DFT results

Formula; Symmetry; Case; Theory; Result; lab value
Sn2GeSi; P3m1, #156; -; GFN1-xTB (tight binding); frequency of the lowest Γ-point optical mode (negative values denote imaginary frequencies) 25.65 cm^-1; -
Ruddlesden-Popper SnBa2O4; -; -; DFT (PBEsol); "frequency of the lowest Γ-point optical mode (negative values denote imaginary frequencies) 86.31 cm^-1; ⟨ε∞⟩ 4.373; n∞ (orientational average) 2.091; birefringence n∥ − n⊥ relative to the optic axis 0.039"; -
2H-SnS2; P-3m1, #164; under biaxial strain of -1.6% in the (0001) plane; PBE+D3(BJ); "frequency of the lowest Γ-point optical mode (negative values denote imaginary frequencies) 206.2 cm^-1; ⟨ε∞⟩ 7.877"; unstrained SnS2 (P-3m1): electronic permittivity 7.6 (in the basal plane)
1T-SnSe2; P-3m1, #164; +2.4% biaxial (0001) strain at constant perpendicular cell length; revPBE+D3(BJ); frequency of the lowest Γ-point optical mode (negative values denote imaginary frequencies) 128.2 cm^-1; -
Ti2InS4I; P4/mmm, #123; -; SevenNet-l3i5 (machine-learned potential); frequency of the lowest Γ-point optical mode (negative values denote imaginary frequencies) -34.46 cm^-1; -
CdMgTe2; P4/mmm, #123; -1.5% strain along the [001] axis, no transverse cell relaxation; DFT (PBEsol); frequency of the lowest Γ-point optical mode (negative values denote imaginary frequencies) 26.14 cm^-1; -
Ta3VSi4; Pmm2, #25; -; PET-OMAD-S (machine-learned potential); frequency of the lowest Γ-point optical mode (negative values denote imaginary frequencies) 66.77 cm^-1; -
Ag2Sc; I4/mmm, #139; -; PW91; frequency of the lowest Γ-point optical mode (negative values denote imaginary frequencies) 126.8 cm^-1; -